## CdCl2 (R-3m)
HSE06+D3 results
atomic volume: 24.4 Å³/atom
experimental value: volume = 24.94 Å³/atom (diffraction)

## Mg4RhPd (I422, no. 97)
r2SCAN results
atomic volume: 18.6 Å³/atom

## Li3In3Ge2 (P6_3/mcm, no. 193)
r2SCAN results
atomic volume: 19.6 Å³/atom

## CsMg3GeSb (P4/nmm, no. 129)
HSE06 results
atomic volume: 28.9 Å³/atom